B$_6$NP$_5$ in Pmm2, No. 25 (biaxial ε$_∥$ = +3%, (001) plane) was studied in DFT-r2SCAN, where its m$_h$* (harmonic average over directions) equals 0.293 m₀, its optical transition energy (median) equals 6.461 eV, its energy relative to the unstrained structure equals 23.88 meV per atom and its average in-plane stress (σ$_{xx}$ + σ$_{yy}$)/2 (tensile > 0) equals 11.60 GPa.

tungsten hexachloride in R$\bar{3}$, No. 148 was studied in mTASK (remark: doubtful), where its m$_h$* (harmonic average over directions) equals 5.105 m₀.

Within rVV10, C$_{16}$H$_{11}$N$_3$ in P$\bar{1}$, No. 2 (external pressure of 4 GPa) (remark: doubtful: the cell isn't fully relaxed) is found to have a m$_h$* (harmonic average over directions) of 1.469 m₀.

Within r²SCAN+rVV10, PtS$_2$Cl$_6$ in P$\bar{1}$, No. 2 (external pressure of 4 GPa) (remark: doubtful) is found to have a m$_h$* (harmonic average over directions) of 1.997 m₀.

Within rVV10, C$_4$H$_3$BrN$_2$ in P2$_1$/c, No. 14 (external pressure of 1 GPa) is found to have a m$_h$* (harmonic average over directions) of 1.674 m₀.

Within AM05, BaBiSe$_2$F in P4/nmm, No. 129 (remark: doubtful) is found to have a m$_h$* (harmonic average over directions) of 1.671 m₀.

Within DFT-r2SCAN, MnGe$_4$Se$_5$ in I4, No. 79 (remark: not the ground state) is found to have a m$_h$* (harmonic average over directions) of 0.215 m₀, a stiffness matrix element C11 of 107.3 GPa, a stiffness matrix element C12 of 9.02 GPa, a stiffness matrix element C13 of -2.91 GPa, a stiffness matrix element C33 of 72.58 GPa and a stiffness matrix element C44 of -308.1 GPa.

Within DFT (LDA), C8H8OS2 in P-1 (+1.5% biaxial strain in the (001) plane) is found to have a m$_h$* (harmonic average over directions) of 4.055 m₀.

Within PBEsol+D3(BJ), Sr$_2$CaCl$_6$ in C2/m, No. 12 is found to have a m$_h$* (harmonic average over directions) of 2.424 m₀.

Within DFT-PBEsol, YSc$_4$GaN$_6$ in P2/m, No. 10 (uniaxial strain ε = +1.5% along [100]) (remark: doubtful: the gap is so narrow that the bands may be inverted) is found to have a m$_h$* (harmonic average over directions) of 0.307 m₀.

C$_2$H$_6$Hg$_2$O$_6$S$_2$ in C2/c, No. 15 (external pressure of 6 GPa) was studied in rVV10, where its m$_h$* (harmonic average over directions) equals 1.464 m₀.

Within AM05, YAuO2 in P63/mmc (-3% uniaxial strain along [11-20]) is found to have a m$_h$* (harmonic average over directions) of 0.708 m₀.

Experiment gives ZrS3 (P21/m) at ambient pressure a hole mass of 0.87 m_e (along b, nano-ARPES). ZrS3 in Cmcm (at 4.5 GPa) was studied in GFN1-xTB (tight binding) (remark: doubtful: it relaxed to a cell whose proportions differ from the given one's by over 8%), where its m$_h$* (harmonic average over directions) equals 1.629 m₀.

In experiments on CuGaTe2 (I-42d), the hole mass is 0.65 m_e (powder, doped, 300 K, density-of-states mass from measured Seebeck and Hall data). Within TASK, chalcopyrite copper gallium telluride (uniaxial strain ε = +3% along [100]) is found to have a m$_h$* (harmonic average over directions) of 0.219 m₀.

C$_7$H$_3$ClN$_2$O$_2$ in P$\bar{1}$, No. 2 was studied in HSE06+D3(BJ) (remark: doubtful), where its m$_h$* (harmonic average over directions) equals 3.249 m₀.

Within SOGGA, PbHg2ZnTe4 in R3m is found to have a m$_h$* (harmonic average over directions) of 0.166 m₀.

Within DFT (LDA), In2Ge2O7 in C2/m (at 9 GPa) is found to have a m$_h$* (harmonic average over directions) of 1.642 m₀.

Within DFT-r2SCAN, Ga$_2$Al$_4$N$_3$P$_3$ in Cm, No. 8 is found to have a m$_h$* (harmonic average over directions) of 0.456 m₀.

Within DFT-r2SCAN, cubic rubidium nickel fluoride (remark: doubtful) is found to have a m$_h$* (harmonic average over directions) of 7.840 m₀.

Within DFT-r2SCAN, GeSi$_2$O$_6$ in C222, No. 21 (biaxial ε$_∥$ = +1.6%, (001) plane) (remark: doubtful) is found to have a m$_h$* (harmonic average over directions) of 2.817 m₀.

Within SOGGA11, Sr3V2O8 in C2 (+1.6% biaxial strain in the (001) plane, other dimensions held) (remark: doubtful) is found to have a m$_h$* (harmonic average over directions) of 2.940 m₀.

Cu3AgCd2Si2S4Te4 in C2 was studied in DFT-r2SCAN, where its m$_h$* (harmonic average over directions) equals 0.525 m₀.

Within mBJ, Y4N2STeSe in P-1, No. 2 (P-1-type order, 80% pairs of dissimilar atoms) (remark: doubtful) is found to have a m$_h$* (harmonic average over directions) of 0.579 m₀.

Within HSE06+D3, nitrogen in C2/m, No. 12 (external pressure of 1.5 GPa) (remark: doubtful) is found to have a m$_h$* (harmonic average over directions) of 3.935 m₀.

Within DFT-PBEsol, Li$_4$Ba$_2$SrCaP$_4$ in C2/m, No. 12 (uniaxial strain ε = +0.75% along [100]) is found to have a m$_h$* (harmonic average over directions) of 0.222 m₀, an energy relative to the unstrained structure of 0.194 meV per atom and an applied uniaxial stress (σ > 0 for tension) of 0.412 GPa.

Au$_3$AsS$_4$ in Pmn2$_1$, No. 31 was studied in DFT-r2SCAN (remark: doubtful: the gap is so narrow that the bands may be inverted), where its m$_h$* (harmonic average over directions) equals 0.455 m₀.

Within HSE03, ZnAlGaSe$_2$Te$_2$ in C2, No. 5 (remark: doubtful) is found to have a m$_h$* (harmonic average over directions) of 0.276 m₀.

C$_6$H$_6$INO in P2$_1$, No. 4 (external pressure of 1 GPa) was studied in GAM, where its m$_h$* (harmonic average over directions) equals 1.538 m₀.

bismuth oxysulfide in Pnnm, No. 58 (+1.5% biaxial strain parallel to (100), zero out-of-plane strain) was studied in DFT-PBEsol, where its m$_h$* (harmonic average over directions) equals 0.610 m₀, its energy relative to the unstrained structure equals 4.212 meV per atom and its average in-plane stress (σ$_{xx}$ + σ$_{yy}$)/2 (tensile > 0) equals 2.793 GPa.

RbH3Cu2S2O10 in C2/m (on the lattice of KH3Cu2S2O10) was studied in DFT-PBEsol, where its m$_h$* (harmonic average over directions) equals 3.583 m₀ and its max. atomic spin moment m$_s$ equals 0.651 Bohr magnetons.

carbon dioxide-III in Cmce, No. 64 (external pressure of 4 GPa) was studied in BEEF-vdW, where its m$_h$* (harmonic average over directions) equals 2.675 m₀.

Mg2CdHgTe4 in I-4 was studied in GLLB-SC, where its m$_h$* (harmonic average over directions) equals 0.331 m₀.